Calculated properties

compound; symmetry; system; expt.; theory; remark; result
barium nickel oxide Ba6Ni5O15; R32, rhombohedral; -1% isotropic strain within the (10-10) plane; -; PBEsol; -; "highest spin moment of any atom 1.488 Bohr magnetons; strain energy per atom 2.065 meV atom⁻¹; mean in-plane stress σ∥ (positive = tensile) -2.176 GPa"
Pt2Mg3; P-3m1; -; -; PBEsol; -; formation energy per atom -0.65 eV atom⁻¹
Na2ScPSe2S2; P2/m; -; -; MS2; -; calculated band gap Eg 0.92 eV
SrBiFeZrO6; R3, rhombohedral; -; -; B1WC; not the ground state; calculated band gap Eg 2.89 eV
MnAu5; Pmmn; no spin; -; r2SCAN; -; "N(E) within ~0.4 eV of EF 1.192 states/eV per atom; energy difference ΔE with respect to the ferromagnetically initialised state 3391 meV per Mn atom"
lithium niobium telluride LiNbTe2; P6_3/mmc, hexagonal; -; -; WC; -; Debye temperature from elastic constants 272.2 K
Ge3Si4C3; R3m, rhombohedral; at a pressure of 6 GPa; -; TM; -; N(E) within ~0.2 eV of EF 0.162 states/eV per atom
Ni2BiSbAs2; P21; on the lattice of Pt2BiSbAs2; -; optPBE-vdW; -; calculated band gap Eg 0.00 eV
yttrium sodium lead sulfide YNaPb2S4; P2/m, monoclinic; -; -; SCAN+rVV10; doubtful; CBM effective mass 0.69 m_e
Sn4Ta4TeSe3; I4mm, tetragonal; biaxially strained by +2% in the (001) plane, cell otherwise fixed; -; r2SCAN+D3(BJ); -; "nearest-neighbor distance averaged over all atoms 2.763 angstrom; shortest Ta nearest-neighbour distance 2.664 angstrom; maximum first-shell Ta–neighbour separation r_max 3.270 angstrom"
Sc2IrCoGa4 intermetallic; Amm2, orthorhombic; +2% isotropic strain within the (001) plane; -; SevenNet-0 (machine-learned potential); -; "strain energy per atom 6.428 meV atom⁻¹; mean in-plane stress σ∥ (positive = tensile) 3.075 GPa"
Ag2Sn3 intermetallic; P6_3/mmc, hexagonal; -; -; PBEsol; -; formation energy per atom -0.01 eV atom⁻¹
HfZr2In intermetallic; P4/mmm, tetragonal; -; -; r2SCAN; -; formation energy per atom -0.26 eV atom⁻¹
Y3MnAl3Ga2 intermetallic; P-62m, hexagonal; same cell size and shape as Y3MnAl3Si2; -; PBEsol; -; calculated band gap Eg 0.00 eV
kotulskite (PdTe); P6_3/mmc, hexagonal; -; volume = 21.17 Å³/atom (diffraction); r2SCAN; -; atomic volume 21.8 Å3/atom
CsPF4; C2, monoclinic; -; -; r2SCAN; -; CBM effective mass 1.32 m_e
sodium scandium sulfide NaScS2; P6_3/mmc, hexagonal; -; -; PBEsol; -; atomic volume 19.8 Å3/atom
Ru3RhCo6 intermetallic; P3m1, trigonal; under uniaxial strain of +4.5% in the [1-100] direction; -; HSEsol; -; calculated band gap Eg 0.00 eV
calcium tungsten oxide Ca3WO6; P2_1/c, monoclinic; -; -; HSE06; -; "shortest W nearest-neighbour distance 1.912 angstrom; maximum first-shell W–neighbour separation r_max 1.931 angstrom"
NbMnRuGa intermetallic; F-43m, cubic; -3% isotropic strain within the (001) plane; -; MACE-MPA-0 (machine-learned potential); -; "strain energy per atom 24.04 meV atom⁻¹; mean in-plane stress σ∥ (positive = tensile) -8.126 GPa"
HgCd4SSe4; R3m, rhombohedral; -; -; Stillinger-Weber (force field); -; bulk modulus B 55 GPa
Ag2CdSiSe3Te; Cm; at 1.5 GPa; -; r2SCAN0; -; calculated Eg (direct) 2.189 eV
CGe2Si5; Pmm2; -; -; PBEsol; -; atomic volume 17.7 Å3/atom
EuSnSeTe; I-4m2, tetragonal; -; -; PBEsol; -; atomic volume 29.7 Å3/atom